Computed values

Calculations on MgYNi2P2 in P-3m1 with r²SCAN yield a mass density of 5.186 g/cm^3, an average nearest-neighbor distance ⟨dNN⟩ of 2.421 Å, a cell length a of 3.820 Å, a lattice parameter c of 7.413 Å and an Y-site bond length averaged over the 14 nearest neighbours of 3.065 Å.

Calculations on tetragonal intermetallic Ti₄Cu₃Hg in I4/mmm with MACE-MPA-0 (machine-learned potential) (remark: without LO-TO splitting) yield a highest-frequency Γ mode without LO–TO splitting of 277 1/cm.

With optB86b-vdW, we obtain for orthorhombic ordered BeHgS₀.₅Te₁.₅ in Pmm2 (-1% biaxial strain in the (001) plane) an average volume per atom of 26.0 Å³ per atom.

Calculations on orthorhombic YAgSSe in Cmm2 with r²SCAN+SOC yield a ΔEf of -1.51 eV/atom.

Calculations on tetragonal intermetallic TiCu₃In₂ in P4/mmm with GGA-PBEsol yield a bulk elastic modulus of 113 GPa.

With PET-OMat-S (machine-learned potential), we obtain for orthorhombic lead iridium rhodium nitride Pb₂IrRhN₂ in Pmmm a ΔEf of 0.39 eV/atom.

Calculations on hexagonal intermetallic AgCu₆In in P-6m2 with GGA-PBEsol yield an elastic stiffness coefficient c33 of 254.3 GPa, an elastic stiffness coefficient c44 of 42.08 GPa, a Voigt-Reuss-Hill Poisson ratio ν_VRH of 0.352, a longitudinal wave velocity of the polycrystalline aggregate of 4.603 km s⁻¹, a polycrystalline shear wave velocity of 2.200 km s⁻¹ and a ΘD (elastic) of 312.1 K.

With GGA-PBEsol, we obtain for ZnSc2O in R3m (on the lattice of MgSc2O) an electronic density of states near the Fermi level (within about 0.2 eV) of 0.795 states/eV per atom and a mean magnitude of the group velocity on the Fermi surface of 2.369 10⁵ m/s.

With HSE, we obtain for trigonal VWSe₂Te₂ in P3m1 (remark: doubtful) a theoretical band gap of 0.29 eV.

With GGA-PBEsol, we obtain for rhombohedral potassium indium chloride KInCl₃ in R3 (-0.5% biaxial strain in the (0001) plane) a theoretical band gap of 1.88 eV.

With DFT-LDA, we obtain for monoclinic lithium copper phosphide LiCuP₂ in C2/m (remark: doubtful: it includes the strain energy of another functional's geometry) a ΔEf of -0.14 eV/atom.

Calculations on Al7P2As4Sb in R3m with GGA-PBEsol (remark: doubtful: the gap is so narrow that the bands may be inverted) yield a directionally averaged hole effective mass (harmonic mean) of 0.288 m₀.

Calculations on tetragonal intermetallic ZrRh₂Cu in P4/mmm with PET-OMat-S (machine-learned potential) yield a bulk elastic modulus of 176 GPa.

With SevenNet-l3i5 (machine-learned potential), we obtain for orthorhombic iron cobalt boride Fe₃CoB₂ in Fmm2 (remark: without LO-TO splitting) a highest-frequency Γ mode without LO–TO splitting of 490 1/cm.

With DFT-LDA, we obtain for triclinic ordered In₀.₅Ga₁.₅STe₂ in P1 (remark: doubtful: it includes the strain energy of another functional's geometry) a mixing enthalpy with respect to Cc Ga₂STe₂ and Cc In₂STe₂ of 2.263 meV per atom.

Calculations on tetragonal intermetallic ScNbSn in P4/nmm with HSE yield a ΔEf of -0.52 eV/atom.

Calculations on tetragonal barium lutetium oxide Ba₃Lu₂O₇ in I4/mmm (+2% biaxial strain in the (110) plane) with r²SCAN yield a cell length a of 4.292 Å, a lattice parameter c of 22.30 Å, a mass density of 7.070 g/cm^3, an average nearest-neighbor distance ⟨dNN⟩ of 2.312 Å, a shortest Ba nearest-neighbour distance of 2.662 Å and a longest Ba bond length in the first coordination shell of 3.098 Å.

Calculations on orthorhombic lanthanum gold oxide LaAuO₃ in Ama2 with r²SCAN yield a directionally averaged hole effective mass (harmonic mean) of 1.683 m₀.

Calculations on chalcopyrite CuAlSe2 in I-42d with rVV10 yield an average volume per atom of 22.5 Å³ per atom. Experiment gives it a volume of 21.54 Å³/atom (diffraction).

With HSEsol, we obtain for tetragonal magnesium ruthenium phosphide Mg₂Ru₂P in P4/mbm a theoretical band gap of 0.00 eV.

Calculations on HfZr2Rh in P4/mmm with r²SCAN yield an electronic density of states near the Fermi level (within about 0.2 eV) of 1.023 states/eV per atom and a mean magnitude of the group velocity on the Fermi surface of 2.967 10⁵ m/s.

With MS2, we obtain for trigonal Ge₂Si in P-3m1 an average volume per atom of 21.8 Å³ per atom.

With BLYP, we obtain for Ca10CuAg in I4/mmm (remark: doubtful: it includes the strain energy of another functional's geometry) a ΔEf of -0.12 eV/atom.

With r²SCAN, we obtain for orthorhombic intermetallic CaIrAg in Imma an average volume per atom of 19.3 Å³ per atom.

Calculations on hexagonal ordered CaHgSi₀.₅Ge₀.₅ in P-6m2 with HSE (remark: without LO-TO splitting) yield a highest-frequency Γ mode without LO–TO splitting of 266 1/cm.

With r²SCAN, we obtain for monoclinic ordered In₀.₂₅Al₀.₇₅Sb₀.₅As₀.₅ in Cm a cell length a of 14.19 Å, a b-axis length of 4.254 Å, a lattice parameter c of 7.365 Å, a mass density of 4.469 g/cm^3, an average nearest-neighbor distance ⟨dNN⟩ of 2.556 Å and a lattice parameter β (conventional cell) of 99.97 deg.

Calculations on tetragonal intermetallic Ag₅Sn₂ in P4/mmm with MACE-MPA-0 (machine-learned potential) (remark: without LO-TO splitting) yield a highest-frequency Γ mode without LO–TO splitting of 139 1/cm.

With HSEsol, we obtain for rhombohedral ordered Ge₀.₆₂₅Si₀.₃₇₅ in R3m (+1.2% uniaxial strain along [11-20]) an average volume per atom of 21.4 Å³ per atom.

Calculations on tetragonal ordered Mg₀.₅Cd₀.₂₅Hg₀.₂₅Se in I-4 with r²SCAN yield a static dielectric constant ε0 of 10.2.

With GGA-PBEsol, we obtain for KNaCdS2 in I-4m2 a directionally averaged hole effective mass (harmonic mean) of 0.636 m₀, an elastic stiffness coefficient c11 of 56.37 GPa, an elastic stiffness coefficient c12 of 12.13 GPa, an elastic stiffness coefficient c13 of 10.12 GPa and an elastic stiffness coefficient c33 of 38.26 GPa.

With r²SCAN, we obtain for rhombohedral ordered Mg₀.₅Hg₀.₅S₀.₂₅Te₀.₇₅ in R3m an average volume per atom of 32.0 Å³ per atom.

With HISS, we obtain for FeRh3Al2 in P4/mmm (-3% uniaxial strain along [100]) a net magnetic moment μ of 0.71 μ_B/atom.